* Li2BaBiP (space group I4mm): MS-PBEl atomic volume 25 Å3/atom
* monoclinic Ga2O3, -4.5% biaxial strain in the (001) plane: DFT-PBEsol calculated bandgap energy 2.5 eV; vs expt.: unstrained Ga2O3 (C2/m): band gap = 4.9 eV (direct)
* Ge2STe (space group Cm), +1% biaxial strain in the (001) plane, other dimensions held: DFT-PBEsol calculated bandgap energy 0.4 eV
* NbMoPd (space group P4/nmm), +2% biaxial strain in the (001) plane, other dimensions held: TM DOS near E_F (about ±0.2 eV) 0.704 states/eV per atom, E_strained − E_unstrained 18.66 meV/atom, average in-plane stress (σ_xx + σ_yy)/2 (tensile > 0) 9.439 GPa
* Cd2SnSiP4 (space group I-4): DFT-r2SCAN (remark: without LO-TO splitting) top zone-centre optical mode 455 1/cm
* TaNbVSi6 (space group P2): DFT-HSE06 enthalpy of formation -0.5 eV per atom
* wurtzite CdSe, -0.5% biaxial strain in the (0001) plane: optB86b-vdW atomic volume 29 Å3/atom; vs expt.: unstrained CdSe (P63mc): volume = 28.05 Å³/atom (diffraction)
* Be2ZnSe3 (space group Cc), +3.6% biaxial strain in the (001) plane, other dimensions held: DFT-r2SCAN calculated lowest direct bandgap 3.047 eV
* Nb2RuMo4 (space group R3m): SevenNet-l3i5 (machine-learned potential) compression modulus 227 GPa
* MnB (space group Cmcm): SCAN+rVV10 calculated bandgap energy 0.0 eV; vs expt.: MnB (Pnma): band gap = 0 eV (a metal, no gap)
* Y3GaAlN5 (space group R3m): DFT-HSE06 calculated bandgap energy 2.5 eV
* Cu2ZnI4 (space group P-42m): GFN1-xTB (tight binding) atomic volume 33 Å3/atom
* InB3N4 (space group Cm), -1% biaxial strain in the (001) plane: DFT-r2SCAN E_strained − E_unstrained 3.188 meV/atom, average in-plane stress (σ_xx + σ_yy)/2 (tensile > 0) -5.589 GPa
* wurtzite HgTe (space group P6_3mc): PET-OMAD-S (machine-learned potential) enthalpy of formation -0.1 eV per atom; vs expt.: HgTe (cubic, F-43m): formation enthalpy = -32.2 kJ/mol (298 K)
* AlNbO4 (space group F-43m): DFT-PBEsol (remark: without LO-TO splitting) top zone-centre optical mode 1031 1/cm
* rutile GeO2, +1.6% uniaxial strain along [001]: SevenNet-l3i5 (machine-learned potential) atomic volume 10 Å3/atom; vs expt.: unstrained GeO2 (P42/mnm): volume = 9.20 Å³/atom (diffraction)
* CeScSi (space group I4/mmm): TM magnetic moment per atom 0.4 Bohr magnetons per atom
* Fe3GaSi2 (space group P6/mmm): DFT-PBEsol enthalpy of formation -0.4 eV per atom
* Ta4Hf3NbC4 (space group P1): DFT-PBEsol calculated bandgap energy 0.0 eV
* Nb6RuIr (space group Pm-3): DFT (LDA) polycrystalline longitudinal sound velocity 5.858 km s⁻¹, S-wave velocity of the polycrystalline material 3.009 km s⁻¹, θ_D from the mean sound velocity 396.1 K
* InGaZnO4 (space group R3m), at 2.5 GPa: DD-r²SCANH calculated bandgap energy 4.1 eV; vs expt.: InGaZnO4 (R-3m) at ambient pressure: band gap = 3.27 eV (powder, optical gap)
* AlLaSn (space group P4/nmm): MACE-MPA-0 (machine-learned potential) enthalpy of formation -0.5 eV per atom
* In5P3AsSb (space group R3m): DFT-PBEsol c44 23.52 GPa, Poisson's ratio ν_H in the Hill approximation 0.302, calculated Vickers hardness (empirical relation) 3.984 GPa, polycrystalline longitudinal sound velocity 4.234 km s⁻¹, S-wave velocity of the polycrystalline material 2.256 km s⁻¹, θ_D from the mean sound velocity 248.1 K
* MgHg7SSe7 (space group P3m1): DFT-PBEsol minimum optical phonon frequency ω_min at the Γ point (imaginary modes negative) 13.11 1/cm, lattice thermal conductivity (κ_xx + κ_yy + κ_zz)/3 at 300 K 0.833 W m⁻¹ K⁻¹, 300 K lattice thermal conductivity (LTC) transverse to the c axis 0.884 W m⁻¹ K⁻¹, lattice thermal conductivity κ_L along c at 300 K 0.730 W m⁻¹ K⁻¹, isotropic average of the lattice thermal conductivity tensor at 300 K in the absence of isotopic disorder 0.839 W m⁻¹ K⁻¹